First-principles data

At the r²SCAN level, sulvanite Cu3NbTe4 (No. 215) shows a r2SCAN phonon thermal conductivity in the a direction at room temperature from Boltzmann transport theory of 5.01 W/mK, a b-axis κl at room temperature obtained by solving the BTE with the r²SCAN functional of 5.01 W/mK, a lattice thermal conductivity along the c axis at room temperature (BTE, r2SCAN) of 5.01 W/mK, a κ-weighted median phonon MFP (r2SCAN, BTE, 300 K) of 82.4 nm, a Tr(κL)/3 of the isotopically pure material at room temperature (BTE, r2SCAN functional) of 5.09 W/mK and a r2SCAN BTE 4ph share of heat-carrying phonon scattering at room temperature of 8.5 %. At the r2SCAN+rVV10 level, BeCdGe2As4 (I-4) shows a r2SCAN phonon thermal conductivity in the a direction at room temperature from Boltzmann transport theory of 15.31 W/mK, a b-axis κl at room temperature obtained by solving the BTE with the r²SCAN functional of 15.31 W/mK, a lattice thermal conductivity along the c axis at room temperature (BTE, r2SCAN) of 12.14 W/mK, a κ-weighted median phonon MFP (r2SCAN, BTE, 300 K) of 279.2 nm, a Tr(κL)/3 of the isotopically pure material at room temperature (BTE, r2SCAN functional) of 14.77 W/mK and a r2SCAN BTE 4ph share of heat-carrying phonon scattering at room temperature of 11.8 %. At the r²SCAN level, orthorhombic SrSnO3 (No. 62) shows a r2SCAN phonon thermal conductivity in the a direction at room temperature from Boltzmann transport theory of 5.01 W/mK, a b-axis κl at room temperature obtained by solving the BTE with the r²SCAN functional of 5.02 W/mK, a lattice thermal conductivity along the c axis at room temperature (BTE, r2SCAN) of 4.84 W/mK, a κ-weighted median phonon MFP (r2SCAN, BTE, 300 K) of 29.0 nm, a Tr(κL)/3 of the isotopically pure material at room temperature (BTE, r2SCAN functional) of 4.99 W/mK and a r2SCAN BTE 4ph share of heat-carrying phonon scattering at room temperature of 10.0 %. In the lab, it shows a thermal conductivity of 4.5 W/(m K) (polycrystal, 295 K). According to r2SCAN+rVV10, MgCdZn2S4 (I-42m) has a r2SCAN phonon thermal conductivity in the a direction at room temperature from Boltzmann transport theory of 11.32 W/mK, a b-axis κl at room temperature obtained by solving the BTE with the r²SCAN functional of 11.32 W/mK, a lattice thermal conductivity along the c axis at room temperature (BTE, r2SCAN) of 9.66 W/mK, a κ-weighted median phonon MFP (r2SCAN, BTE, 300 K) of 188.7 nm, a Tr(κL)/3 of the isotopically pure material at room temperature (BTE, r2SCAN functional) of 11.21 W/mK and a r2SCAN BTE 4ph share of heat-carrying phonon scattering at room temperature of 14.7 %. According to r²SCAN, InGeO3 (No. 162) has a r2SCAN phonon thermal conductivity in the a direction at room temperature from Boltzmann transport theory of 23.51 W/mK, a b-axis κl at room temperature obtained by solving the BTE with the r²SCAN functional of 23.51 W/mK, a lattice thermal conductivity along the c axis at room temperature (BTE, r2SCAN) of 12.70 W/mK, a κ-weighted median phonon MFP (r2SCAN, BTE, 300 K) of 227.4 nm, a Tr(κL)/3 of the isotopically pure material at room temperature (BTE, r2SCAN functional) of 20.09 W/mK and a r2SCAN BTE 4ph share of heat-carrying phonon scattering at room temperature of 3.6 %. At the r2SCAN+rVV10 level, ScInS3 (No. 148) shows a r2SCAN phonon thermal conductivity in the a direction at room temperature from Boltzmann transport theory of 3.12 W/mK, a b-axis κl at room temperature obtained by solving the BTE with the r²SCAN functional of 3.12 W/mK, a lattice thermal conductivity along the c axis at room temperature (BTE, r2SCAN) of 3.63 W/mK, a κ-weighted median phonon MFP (r2SCAN, BTE, 300 K) of 68.6 nm, a Tr(κL)/3 of the isotopically pure material at room temperature (BTE, r2SCAN functional) of 3.30 W/mK and a r2SCAN BTE 4ph share of heat-carrying phonon scattering at room temperature of 6.4 %. According to r²SCAN, LiSrSb (No. 62) has a r2SCAN phonon thermal conductivity in the a direction at room temperature from Boltzmann transport theory of 2.79 W/mK, a b-axis κl at room temperature obtained by solving the BTE with the r²SCAN functional of 3.92 W/mK, a lattice thermal conductivity along the c axis at room temperature (BTE, r2SCAN) of 2.37 W/mK, a κ-weighted median phonon MFP (r2SCAN, BTE, 300 K) of 23.8 nm, a Tr(κL)/3 of the isotopically pure material at room temperature (BTE, r2SCAN functional) of 3.06 W/mK and a r2SCAN BTE 4ph share of heat-carrying phonon scattering at room temperature of 21.0 %. At the r²SCAN level, chalcopyrite MgSnP2 shows a r2SCAN phonon thermal conductivity in the a direction at room temperature from Boltzmann transport theory of 18.48 W/mK, a b-axis κl at room temperature obtained by solving the BTE with the r²SCAN functional of 18.48 W/mK, a lattice thermal conductivity along the c axis at room temperature (BTE, r2SCAN) of 21.53 W/mK, a κ-weighted median phonon MFP (r2SCAN, BTE, 300 K) of 256.3 nm, a Tr(κL)/3 of the isotopically pure material at room temperature (BTE, r2SCAN functional) of 20.68 W/mK and a r2SCAN BTE 4ph share of heat-carrying phonon scattering at room temperature of 7.6 %. At the r2SCAN+rVV10 level, hexagonal BN shows a r2SCAN phonon thermal conductivity in the a direction at room temperature from Boltzmann transport theory of 295.76 W/mK, a b-axis κl at room temperature obtained by solving the BTE with the r²SCAN functional of 295.76 W/mK, a lattice thermal conductivity along the c axis at room temperature (BTE, r2SCAN) of 6.08 W/mK, a κ-weighted median phonon MFP (r2SCAN, BTE, 300 K) of 77.5 nm, a Tr(κL)/3 of the isotopically pure material at room temperature (BTE, r2SCAN functional) of 252.12 W/mK and a r2SCAN BTE 4ph share of heat-carrying phonon scattering at room temperature of 9.0 %. Measurements on BN (P63/mmc) find a thermal conductivity of 390 W/(m K) (polycrystal, in the basal plane, 295 K, steady state) and a thermal conductivity of 1.7 W/(m K) (hexagonal, polycrystal, along c, 298 K, pyrolytic BN, textured). At the r²SCAN level, andalusite (Al2SiO5) shows a r2SCAN phonon thermal conductivity in the a direction at room temperature from Boltzmann transport theory of 7.91 W/mK, a b-axis κl at room temperature obtained by solving the BTE with the r²SCAN functional of 13.01 W/mK, a lattice thermal conductivity along the c axis at room temperature (BTE, r2SCAN) of 14.84 W/mK, a κ-weighted median phonon MFP (r2SCAN, BTE, 300 K) of 51.6 nm, a Tr(κL)/3 of the isotopically pure material at room temperature (BTE, r2SCAN functional) of 11.99 W/mK and a r2SCAN BTE 4ph share of heat-carrying phonon scattering at room temperature of 5.7 %. When it is measured, the thermal conductivity is 7.57 W/(m K) (andalusite, polycrystal, 298 K) and the thermal conductivity is 11 W/(m K) (andalusite, single crystal, 273 K, crystal orientation unknown). According to r²SCAN, Ca2Ge3O8 (No. 12) has a r2SCAN phonon thermal conductivity in the a direction at room temperature from Boltzmann transport theory of 7.42 W/mK, a b-axis κl at room temperature obtained by solving the BTE with the r²SCAN functional of 6.07 W/mK, a lattice thermal conductivity along the c axis at room temperature (BTE, r2SCAN) of 10.07 W/mK, a κ-weighted median phonon MFP (r2SCAN, BTE, 300 K) of 43.2 nm, a Tr(κL)/3 of the isotopically pure material at room temperature (BTE, r2SCAN functional) of 7.70 W/mK and a r2SCAN BTE 4ph share of heat-carrying phonon scattering at room temperature of 5.7 %. At the r²SCAN level, Ca5Si2N6 (No. 15) shows a r2SCAN phonon thermal conductivity in the a direction at room temperature from Boltzmann transport theory of 2.87 W/mK, a b-axis κl at room temperature obtained by solving the BTE with the r²SCAN functional of 2.22 W/mK, a lattice thermal conductivity along the c axis at room temperature (BTE, r2SCAN) of 2.24 W/mK, a κ-weighted median phonon MFP (r2SCAN, BTE, 300 K) of 4.2 nm, a Tr(κL)/3 of the isotopically pure material at room temperature (BTE, r2SCAN functional) of 2.45 W/mK and a r2SCAN BTE 4ph share of heat-carrying phonon scattering at room temperature of 18.7 %. According to r²SCAN, SrV2O6 (No. 60) has a r2SCAN phonon thermal conductivity in the a direction at room temperature from Boltzmann transport theory of 2.57 W/mK, a b-axis κl at room temperature obtained by solving the BTE with the r²SCAN functional of 1.77 W/mK, a lattice thermal conductivity along the c axis at room temperature (BTE, r2SCAN) of 3.93 W/mK, a κ-weighted median phonon MFP (r2SCAN, BTE, 300 K) of 10.7 nm, a Tr(κL)/3 of the isotopically pure material at room temperature (BTE, r2SCAN functional) of 2.78 W/mK and a r2SCAN BTE 4ph share of heat-carrying phonon scattering at room temperature of 8.0 %. At the r2SCAN+rVV10 level, In4SnSb2Se (No. 121) (remark: without scattering by electrons) shows a r2SCAN phonon thermal conductivity in the a direction at room temperature from Boltzmann transport theory of 6.02 W/mK, a b-axis κl at room temperature obtained by solving the BTE with the r²SCAN functional of 6.02 W/mK, a lattice thermal conductivity along the c axis at room temperature (BTE, r2SCAN) of 5.17 W/mK, a Tr(κL)/3 of the isotopically pure material at room temperature (BTE, r2SCAN functional) of 5.76 W/mK and a highest principal lattice thermal conductivity (LTC) at room temperature from an r2SCAN phonon BTE calculation of 6.02 W/mK. According to r2SCAN+rVV10, Gd3AlO (Pm-3m) (remark: without scattering by electrons or spins; metallic, and in good metals electrons carry most of the heat; the lattice part leaves out scattering by electrons, so may be too high) has a r2SCAN phonon thermal conductivity in the a direction at room temperature from Boltzmann transport theory of 7.97 W/mK, a b-axis κl at room temperature obtained by solving the BTE with the r²SCAN functional of 7.97 W/mK, a lattice thermal conductivity along the c axis at room temperature (BTE, r2SCAN) of 7.97 W/mK, a Tr(κL)/3 of the isotopically pure material at room temperature (BTE, r2SCAN functional) of 8.17 W/mK and a highest principal lattice thermal conductivity (LTC) at room temperature from an r2SCAN phonon BTE calculation of 7.97 W/mK. At the r²SCAN level, Zn2Ge3O8 (No. 212) shows a r2SCAN phonon thermal conductivity in the a direction at room temperature from Boltzmann transport theory of 10.88 W/mK, a b-axis κl at room temperature obtained by solving the BTE with the r²SCAN functional of 10.88 W/mK, a lattice thermal conductivity along the c axis at room temperature (BTE, r2SCAN) of 10.88 W/mK, a κ-weighted median phonon MFP (r2SCAN, BTE, 300 K) of 145.8 nm, a Tr(κL)/3 of the isotopically pure material at room temperature (BTE, r2SCAN functional) of 11.01 W/mK and a r2SCAN BTE 4ph share of heat-carrying phonon scattering at room temperature of 3.8 %.